Calculated properties

Crystal & Symmetry & experiment & Theory & Theoretical band-gap energy [eV] \\
\hline
monoclinic Rb2AsS3 & C2/m, No. 12 & - & hybrid DFT (HSE06) & 2.95 \\
orthorhombic Ga3SiCN3 & Pmn21, No. 31 & - & hybrid DFT (HSE06) & 3.47 \\
monoclinic MoBa3O6 & P21/c, No. 14 & - & hybrid DFT (HSE06) & 3.52 \\
orthorhombic CeRb2O3 & Cmc21, No. 36 & - & hybrid DFT (HSE06) & 4.00 \\
CsTe4 & P21/c & - & r²SCANh & 1.14 \\
trigonal PbSiTe3 & P-31m, No. 162 & - & hybrid DFT (HSE06) & 0.00 \\
orthorhombic NaKS & Pnma, No. 62 & - & hybrid DFT (HSE06) & 3.62 \\
tetragonal Mg4Te3Se & P-4m2, No. 115 & - & hybrid DFT (HSE06) & 3.06 \\
cristobalite-type BAsO4 & I-4, No. 82 & - & G0W0 with spin-orbit coupling & 8.26 \\
tetragonal Ti4SrBa3O12 & I4mm, No. 107 & - & DFT (r2SCAN) & 2.24 \\
monoclinic Ba4Si3Br2 & P21/c, No. 14 & - & hybrid DFT (HSE06) & 0.70 \\
Ra5Sb2O2 & P4/mmm & - & hybrid DFT (HSE06) & 0.93 \\
zinc-blende CaS & - & CaS (Fm-3m): band gap = 4.4 eV (indirect) & hybrid DFT (HSE06) & 4.63 \\
orthorhombic NbLiRb2S4 & Fddd, No. 70 & - & an optimally tuned hybrid with spin-orbit coupling & 4.26 \\
orthorhombic Mg3K2H8 & Cmmm, No. 65 & - & hybrid DFT (HSE06) & 3.85 \\
orthorhombic SnLa2S5 & Pbam, No. 55 & - & r²SCAN+rVV10 & 0.17 \\
orthorhombic CdLi2GeS4 & Pmn21, No. 31 & band gap = 3.1 eV & an optimally tuned hybrid with spin-orbit coupling & 4.31 \\
monoclinic NbCuO3 & C2/m, No. 12 & band gap = 2.0 eV & r²SCANh & 2.00 \\
orthorhombic In2Te2S & Imm2, No. 44 & - & hybrid DFT (HSE06) & 1.82 \\
Mn2FeSbO6 & Pc & - & hybrid DFT (HSE06) & 2.60 \\
tetragonal Nb2ZrO6 & P42/mnm, No. 136 & - & DFT (r2SCAN) & 0.00 \\
orthorhombic Ni2W & Immm, No. 71 & - & DFT (r2SCAN) & 0.00 \\
monoclinic Ca10Si3O24S3F2 & Pm, No. 6 & - & hybrid DFT (HSE06) & 6.49 \\
rhombohedral HfMgO3 & R-3, No. 148 & - & DFT (r2SCAN) & 5.62 \\